{"formula": "4H-zinc sulfide", "case": "ε_biax = -0.8% in the (0001) plane", "measured": "unstrained ZnS (4H, P63mc): a = 3.82, c = 12.48 Å; unstrained ZnS (wurtzite, P63mc): density 4.09 g/cm³ (natural mineral)", "xc": "DFT (PBEsol)", "unit-cell parameter a [Å]": 3.756, "c lattice constant [Å]": 12.46, "mass density [g/cc]": 4.250, "average nearest-neighbor distance [Å]": 2.311, "shortest center-to-vertex distance in the S coordination polyhedron [Å]": 2.310, "longest S–X distance (X = first-shell neighbor) [Å]": 2.321}
{"formula": "Ge5 Sn1", "sg": "#44", "xc": "DFT (PBEsol)", "unit-cell parameter a [Å]": 4.117, "cell length b [Å]": 12.36, "c lattice constant [Å]": 5.834, "mass density [g/cc]": 5.393, "average nearest-neighbor distance [Å]": 2.488, "shortest center-to-vertex distance in the Ge coordination polyhedron [Å]": 2.464}
{"formula": "WMoS2Se2", "sg": "P-6m2", "case": "-3% biaxial strain in the (0001) plane", "xc": "PBE+D3(BJ)", "unit-cell parameter a [Å]": 3.115, "c lattice constant [Å]": 12.59, "mass density [g/cc]": 7.875, "average nearest-neighbor distance [Å]": 2.451, "shortest center-to-vertex distance in the S coordination polyhedron [Å]": 2.400, "longest S–X distance (X = first-shell neighbor) [Å]": 2.400}
{"formula": "Zr4GeSb7", "sg": "Pm", "case": "-1.6% biaxial strain in the (001) plane", "xc": "DFT (r2SCAN)", "unit-cell parameter a [Å]": 7.215, "cell length b [Å]": 3.923, "c lattice constant [Å]": 9.758, "mass density [g/cc]": 7.756, "average nearest-neighbor distance [Å]": 2.921, "shortest center-to-vertex distance in the Ge coordination polyhedron [Å]": 2.774}
{"formula": "Ge2 Ni2 Pt3 Si3", "sg": "#65", "case": "pressurized to 4 GPa", "xc": "PBE+D3(BJ)", "unit-cell parameter a [Å]": 3.930, "cell length b [Å]": 26.82, "c lattice constant [Å]": 2.683, "mass density [g/cc]": 10.94, "average nearest-neighbor distance [Å]": 2.412, "shortest center-to-vertex distance in the Si coordination polyhedron [Å]": 2.339}
{"formula": "Hf3SnO8", "sg": "Pmm2", "case": "+2% uniaxial strain along [100]", "xc": "DFT (PBE)", "unit-cell parameter a [Å]": 3.643, "cell length b [Å]": 7.141, "c lattice constant [Å]": 5.308, "mass density [g/cc]": 9.406, "average nearest-neighbor distance [Å]": 2.049, "shortest center-to-vertex distance in the Hf coordination polyhedron [Å]": 2.033}
{"formula": "Li2GeO3 (lithium metagermanate)", "sg": "#36", "measured": "a = 9.634, b = 5.481, c = 4.843 Å (diffraction, on the paper's own axes), density 3.5 g/cm³ (single crystal, 293 K, ultrasonic velocity)", "xc": "DFT (PBE)", "unit-cell parameter a [Å]": 9.692, "cell length b [Å]": 5.527, "c lattice constant [Å]": 4.931, "mass density [g/cc]": 3.382, "average nearest-neighbor distance [Å]": 1.826, "shortest center-to-vertex distance in the O coordination polyhedron [Å]": 1.737}
{"formula": "WO3", "sg": "Pm-3m", "measured": "a = 3.772 Å (powder); WO3 (P21/c): density 7.16 g/cm³ (specific gravity)", "xc": "DFT (PBEsol)", "unit-cell parameter a [Å]": 3.808, "mass density [g/cc]": 6.971, "average nearest-neighbor distance [Å]": 1.904, "shortest center-to-vertex distance in the O coordination polyhedron [Å]": 1.904, "longest O–X distance (X = first-shell neighbor) [Å]": 1.904}
{"formula": "In1 N4 Sc2 Y1", "sg": "#10", "xc": "DFT (r2SCAN)", "unit-cell parameter a [Å]": 5.665, "cell length b [Å]": 3.297, "c lattice constant [Å]": 5.725, "mass density [g/cc]": 5.771, "average nearest-neighbor distance [Å]": 2.292, "∠(a, c) of the conventional cell [degrees]": 109.8}
{"formula": "TaW", "sg": "Cmmm", "xc": "DFT (LDA)", "unit-cell parameter a [Å]": 3.183, "cell length b [Å]": 4.540, "c lattice constant [Å]": 4.465, "mass density [g/cc]": 18.78, "average nearest-neighbor distance [Å]": 2.742}
{"formula": "Eu1 Li1 Sn1", "sg": "#186", "xc": "PBE+U", "unit-cell parameter a [Å]": 9.941, "c lattice constant [Å]": 7.796}
{"formula": "TiO2 (titanium dioxide)", "sg": "#152", "case": "[0001] axis strained uniaxially by -1.5%", "measured": "unstrained TiO2 (rutile, P42/mnm): density 4.17 g/cm³ (given as specific gravity)", "xc": "DFT (PBE)", "unit-cell parameter a [Å]": 5.788, "c lattice constant [Å]": 6.225, "mass density [g/cc]": 2.203, "average nearest-neighbor distance [Å]": 1.819, "shortest center-to-vertex distance in the O coordination polyhedron [Å]": 1.819, "longest O–X distance (X = first-shell neighbor) [Å]": 1.819}